First-principles data

compound  symmetry  system  method  remark  result  experimental value
Ti<sub>3</sub>WHfC<sub>5</sub>  No. 160  -1% biaxial strain in the (0001) plane  PBE  -  density of states N(E) averaged over approximately E<sub>F</sub> ± 0.2 eV 0.222 states/eV per atom; energy relative to the unstrained structure 3.922 meV/atom; mean in-plane stress (negative in compression) -5.868 GPa  -
Ta2VN3  P-6  -  SCAN  doubtful  density of states N(E) averaged over approximately E<sub>F</sub> ± 0.2 eV 0.159 states/eV per atom  -
Pt<sub>3</sub>Mo<sub>2</sub>  No. 164  -  r2SCAN  -  density of states N(E) averaged over approximately E<sub>F</sub> ± 0.2 eV 1.156 states/eV per atom  -
nickel monoaluminide (NiAl)  No. 166  started as C2/m  PBE  -  density of states N(E) averaged over approximately E<sub>F</sub> ± 0.2 eV 0.405 states/eV per atom; average Fermi velocity 6.245 10⁵ m/s; Voigt–Reuss–Hill shear modulus 60.45 GPa; isotropic Young's modulus in the Voigt–Reuss–Hill (VRH) scheme 158.9 GPa; C11 217.2 GPa; C12 98.35 GPa  NiAl (B2, Pm-3m): shear modulus = 71.5 GPa (298 K); NiAl (Pm-3m): Young's modulus = 183.1 GPa (ultrasonic pulse-echo)
FeSrCO<sub>2</sub>  No. 123  +1.5% uniaxial strain along [001]  RPBE  -  density of states N(E) averaged over approximately E<sub>F</sub> ± 0.2 eV 0.359 states/eV per atom; spin polarization ratio near the Fermi energy -3.49 %; largest atomic spin magnetic moment 2.358 μ_B; energy relative to the unstrained structure 2.278 meV/atom; σ (uniaxial, tension positive) 4.038 GPa  -
Ga4Sb3Bi  Pmm2  -  PBEsol  doubtful  density of states N(E) averaged over approximately E<sub>F</sub> ± 0.2 eV 0.021 states/eV per atom  -
purple plague (AuAl2)  Fm-3m  -  LDA (VWN)  -  density of states N(E) averaged over approximately E<sub>F</sub> ± 0.2 eV 0.305 states/eV per atom; average Fermi velocity 10.90 10⁵ m/s  -
MnFe3Pt2Co2  Pmmm  -  PBE  -  density of states N(E) averaged over approximately E<sub>F</sub> ± 0.2 eV 0.968 states/eV per atom; spin polarization ratio near the Fermi energy -15.97 %; largest atomic spin magnetic moment 2.996 μ_B  -
PbCa<sub>6</sub>Sr  No. 123  -  PBEsol  doubtful: the k-mesh, or the interpolation on it, may be too coarse  density of states N(E) averaged over approximately E<sub>F</sub> ± 0.2 eV 0.868 states/eV per atom  -
Nb7V  P2/m  -  PBEsol  -  density of states N(E) averaged over approximately E<sub>F</sub> ± 0.2 eV 1.488 states/eV per atom  -
Pb<sub>2</sub>Si<sub>3</sub>C<sub>4</sub>Ge  No. 156  -0.75% biaxial strain in the (0001) plane  rev-vdW-DF2  -  density of states N(E) averaged over approximately E<sub>F</sub> ± 0.2 eV 0.151 states/eV per atom; energy relative to the unstrained structure 1.899 meV/atom; mean in-plane stress (negative in compression) -2.620 GPa  -
BiInCu<sub>4</sub>  No. 187  at 12 GPa  PBE  -  density of states N(E) averaged over approximately E<sub>F</sub> ± 0.2 eV 0.312 states/eV per atom  -